Fe3PdPt3Ni2 (Cm) | SevenNet-0 (machine-learned potential) | volume 13 Å3/atom
Ru6Cu2IrCo6 (Cm) | PET-OMat-S (machine-learned potential) (remark: not the ground state) | volume 13 Å3/atom
tetragonal ZnIn$_2$SiN$_4$ (#121) | SG4 | volume 13 Å3/atom
Pd2Au4InSn7 (P1) | PET-OMAD-S (machine-learned potential) | volume 22 Å3/atom
monoclinic SnB$_2$O$_3$F$_2$ (#8) | r²SCAN+rVV10 | volume 10 Å3/atom
rhombohedral Ta$_3$Ru$_4$Al (#166) | r2SCAN meta-GGA | volume 15 Å3/atom
rhombohedral BaAuGa$_2$ (#166) | PET-OMat-S (machine-learned potential) | volume 26 Å3/atom
Lu2S3O (Cm) | r2SCAN meta-GGA | volume 20 Å3/atom
monoclinic Bi$_2$Te$_2$S (#12) | r²SCAN+D3(BJ) | volume 32 Å3/atom [measured: Bi2Te2S (R-3m): volume = 32.29 Å³/atom (diffraction)]
TiWCoPt (Pmmm) | MACE-MPA-0 (machine-learned potential) | volume 14 Å3/atom
ZrMoGe (Pnma) | r2SCAN meta-GGA | volume 17 Å3/atom
monoclinic AgCuO$_2$ (#14) | r2SCAN meta-GGA | volume 12 Å3/atom [measured: volume = 11.88 Å³/atom (diffraction)]